{"compound": "Se", "space_group": "P21/c", "system": "-1.5% biaxial strain in the (001) plane, other dimensions held", "method": "r2SCAN+D3(BJ)", "mean distance to the nearest neighbour [Å]": 2.336, "shortest distance from Se to its first shell of neighbours [Å]": 2.333, "longest distance from Se to its first shell of neighbours [Å]": 2.360}
{"compound": "cubic BaBiKO6Ti", "space_group": "F-43m", "system": "at 12 GPa", "method": "DFT-PBE", "volume [Å³ per atom]": 13.0}
{"compound": "tetragonal lithium iron arsenide (LiFeAs)", "space_group": "P4/nmm", "system": "no spin", "method": "DFT-PBEsol", "theoretical band gap [eV]": 0.00}
{"compound": "hexagonal CaGaLi", "space_group": "P-6m2", "method": "WC", "volume [Å³ per atom]": 22.4}
{"compound": "cubic titanium orthosilicate (TiSiO4)", "space_group": "F-43m", "system": "-1.5% biaxial strain in the (001) plane", "method": "DFT-PBE", "volume [Å³ per atom]": 20.8}
{"compound": "cubic LuTl3", "space_group": "Pm-3m", "method": "PET-OMAD-S (machine-learned potential)", "volume [Å³ per atom]": 25.3, "experiment": "volume = 25.18 Å³/atom (diffraction)"}
{"compound": "trigonal ordered MgS0.5Se0.25Te0.25", "space_group": "P3m1", "system": "-3% biaxial strain in the (0001) plane", "method": "SCAN", "theoretical band gap [eV]": 1.62}
{"compound": "tetragonal Ba3Mo2O7", "space_group": "I4/mmm", "system": "-3% biaxial strain in the (110) plane", "method": "DFT-PBEsol", "strain normal to the (110) plane [%]": 2.425}
{"compound": "tetragonal Li2SrTa2Te7", "space_group": "I4/mmm", "method": "DFT-PBEsol", "energy of formation [eV per atom]": -0.42}
{"compound": "rhombohedral CCrNbSi", "space_group": "R3m", "method": "DFT-PBEsol", "net moment [μB per atom]": 0.10}
{"compound": "orthorhombic GeO6Si2", "space_group": "C222", "system": "-2.4% biaxial strain in the (001) plane", "method": "PW91", "theoretical smallest direct gap [eV]": 4.705}
{"compound": "cubic AgCoMo6", "space_group": "Pm-3", "method": "DFT-PBEsol", "density of states within about 0.2 eV of the Fermi level [states/eV per atom]": 1.145, "spin polarisation near the Fermi level [%]": -20.96, "largest spin moment on one atom [μB]": 0.803}
{"compound": "orthorhombic CdO3Zn2", "space_group": "Imm2", "system": "-1.5% biaxial strain in the (001) plane", "method": "DFT-r2SCAN", "volume [Å³ per atom]": 13.0}
{"compound": "FeNiSi2", "space_group": "Pmn21", "system": "-1.5% biaxial strain in the (001) plane", "method": "DFT-PBEsol", "lattice constant a [Å]": 2.885, "lattice constant b [Å]": 5.218, "lattice constant c [Å]": 6.048, "density [g/cm³]": 6.226, "mean distance to the nearest neighbour [Å]": 2.257, "shortest distance from Si to its first shell of neighbours [Å]": 2.245}
{"compound": "R-phase bismuth ferrite", "system": "+1.5% biaxial strain in the (0001) plane", "method": "DFT-PBEsol", "hole mass (harmonic mean over directions) [m_e]": 3.593, "largest spin moment on one atom [μB]": 3.631, "energy relative to the unstrained cell [meV/atom]": 4.811, "mean in-plane stress, positive in tension [GPa]": 4.459, "experiment": "BiFeO3 (R3c): ordered moment = 3.9 μB (for Fe, give or take 0.2, including the spin that spreads onto neighbouring oxygen, at 5 K, by inelastic neutron scattering, on a single crystal)"}
{"compound": "monoclinic tellurium (Te)", "space_group": "C2/m", "system": "at 4 GPa", "method": "WC", "density of states within about 0.4 eV of the Fermi level [states/eV per atom]": 0.528}
{"compound": "hexagonal titanium carbide (TiC)", "space_group": "P63/mmc", "method": "DFT-PBEsol", "density of states within about 0.2 eV of the Fermi level [states/eV per atom]": 0.131}
{"compound": "IrAl3", "space_group": "R-3m", "system": "-0.8% uniaxial strain along [1-100]", "method": "PET-OMAD-S (machine-learned potential)", "energy relative to the unstrained cell [meV/atom]": 0.501, "uniaxial stress, positive in tension [GPa]": -1.337}
{"compound": "pyrochlore Bi2Sn2O7", "space_group": "Fd-3m", "system": "+2% uniaxial strain along [001]", "method": "revTPSS", "theoretical smallest direct gap [eV]": 2.873}
{"compound": "orthorhombic ordered Cd0.5Zn1.5SnO3", "space_group": "Pmm2", "system": "at 6 GPa", "method": "revPBE+D3(BJ)", "volume [Å³ per atom]": 12.5}
{"compound": "orthorhombic Cd2STe2Zn", "space_group": "Imm2", "system": "+2% biaxial strain in the (001) plane, other dimensions held", "method": "PBE+D3", "energy relative to the unstrained cell [meV/atom]": 7.422, "mean in-plane stress, positive in tension [GPa]": 1.938}
{"compound": "monoclinic zirconia", "space_group": "P21/c", "method": "DFT-PBEsol", "volume [Å³ per atom]": 11.6, "experiment": "volume = 11.72 Å³/atom (diffraction)"}
{"compound": "rhombohedral sodium lanthanum sulfide (NaLaS2)", "space_group": "R-3m", "system": "on the lattice of NaLuS2", "method": "DFT-PBEsol", "hole mass (harmonic mean over directions) [m_e]": 0.716}
{"compound": "ordered ZrSSe0.5Te0.5", "system": "2D slab, on the lattice of Mo2S2SeTe", "method": "RPBE", "theoretical band gap [eV]": 0.00}